How well do first-principles methods describe EuBiW2O9 (Pnma)?

Volume: calculated: r2SCAN meta-GGA 14.09 Å³/atom; r2SCAN0 13.88 Å³/atom; B3LYP 14.59 Å³/atom; DFT-LDA 13.49 Å³/atom; HSE06+D3 13.73 Å³/atom; DFT (PBE) 14.6 Å³/atom; HSEsol 13.69 Å³/atom; r2SCAN+rVV10 13.89 Å³/atom; r2SCANh 14 Å³/atom; PBE0 14.1 Å³/atom; PBE+U 14.58 Å³/atom; DFT (PBEsol) 13.95 Å³/atom; HSE06 hybrid DFT 14.11 Å³/atom; r2SCAN+D4 13.96 Å³/atom | measured: 13.99 Å³/atom (293 K, diffraction)